First-principles data

Within DFT (r2SCAN), γ-Ti$_3$O$_5$ is found to have a length of lattice vector a of 10.09 Å, a b lattice parameter of 5.029 Å and a cell length c of 7.200 Å. As measured, it has a = 10.115, b = 5.074, c = 7.182 Å (on the paper's own axes).

WMoNi$_2$ (P4/mmm) was studied in DFT (r2SCAN), where its length of lattice vector a equals 3.725 Å and its cell length c equals 3.745 Å.